DFT results

## Mg3ZnSTe3 (R3m)
r2SCAN results
cell volume per atom: 29 A^3/atom

## MoRuIrO6 (P3m1), (0001) in-plane biaxial strain of -0.5%
mBEEF results
cell volume per atom: 10 A^3/atom

## In4NAs3 (P3m1), under 4.5 GPa pressure
TM results
cell volume per atom: 23 A^3/atom

## SiSe (P-1)
r2SCAN+D3(BJ) results
cell volume per atom: 26 A^3/atom

## AgHg2InSe2S2 (Fmm2)
PBEsol results
cell volume per atom: 26 A^3/atom

## Y2S3 (R-3)
MACE-MPA-0 (machine-learned potential) results
cell volume per atom: 27 A^3/atom
experiment: Y2S3 (P21/m): volume 23.57 Å³/atom (293 K, diffraction)

## La2Pd2O5 (P4_2/m)
r2SCAN results
cell volume per atom: 14 A^3/atom
experiment: volume 14.05 Å³/atom (diffraction)

## cristobalite-type BPO4 (I-4)
r2SCAN results
cell volume per atom: 11 A^3/atom
experiment: volume 10.38 Å³/atom (diffraction)